Experiment gives SrSnO3 (Pnma) a volume of 13.13 Å³/atom (diffraction). rigid-ion Morse (force field) gives cubic perovskite SrSnO3 an atomic volume of 13.5 Å^3/atom. Stillinger-Weber (force field) predicts that trigonal CdZnSeTe (space group P3m1, trigonal) (-0.8% [11-20] uniaxial strain) has an atomic volume of 28.0 Å^3/atom. PBE+D3(BJ) gives rhombohedral WMoS2Se2 (space group R3m, rhombohedral) (under an applied pressure of 3 GPa) an atomic volume of 17.6 Å^3/atom. MACE-MPA-0 (machine-learned potential) predicts that orthorhombic Sn3Ge5C2 (space group Imm2, orthorhombic) (-3% biaxial strain parallel to (001)) has an atomic volume of 20.9 Å^3/atom.